DFT results

Ni₆BBi₂ (Fm3̄m, #225) / rev-vdW-DF2 / average volume per atom: 13.2 Å³/atom
Rh₄NiCu intermetallic (P3m1, #156) / PET-OMat-S (machine-learned potential) / average volume per atom: 13.4 Å³/atom
SrMnSb2 (P4/nmm), +0.75% biaxial strain in the (001) plane / r2SCAN meta-GGA / average volume per atom: 28.7 Å³/atom
magnesium tin hydride (MgSnH₆) (P312, #149) / r2SCAN meta-GGA / average volume per atom: 10.4 Å³/atom
wurtzite magnesium sulfide (P6₃mc, #186), hexagonal wurtzite as starting point / PET-OMAD-S (machine-learned potential) / average volume per atom: 22.5 Å³/atom; vs experimental value: MgS (Fm-3m): volume = 17.61 Å³/atom (diffraction)
HfV₆Mn₂ intermetallic (C2/m, #12) / HISS / average volume per atom: 13.2 Å³/atom
AgCu2I4 (P-42m), -1% biaxial strain in the (110) plane / r2SCAN meta-GGA / average volume per atom: 32.2 Å³/atom
CuAu-ordered copper indium sulfide (P4̄m2, #115), -1% uniaxial deformation along [110] / HSE06 hybrid DFT / average volume per atom: 21.4 Å³/atom; vs experimental value: unstrained CuInS2 (I-42d): volume = 21.22 Å³/atom (diffraction)